DFT results

| compound | symmetry | functional | calculated VBM–CBM gap [eV] | experiment |
|---|---|---|---|---|
| Rb3As | P63/mmc | hybrid DFT (HSE06) | 0.39 | - |
| Ba2 P2 Zn1 | Ibam | DFT (r2SCAN) | 0.93 | - |
| BeO | P42/mnm | hybrid DFT (HSE06) | 9.14 | BeO (P63mc): band gap = 10.6 eV |
| Li1 O4 Rb2 V1 | Cc | r²SCAN+rVV10 | 4.34 | Li1 O4 Rb2 V1 (orthorhombic Cmc21): band gap = 3.8 eV (powder, UV-vis-NIR diffuse reflectance) |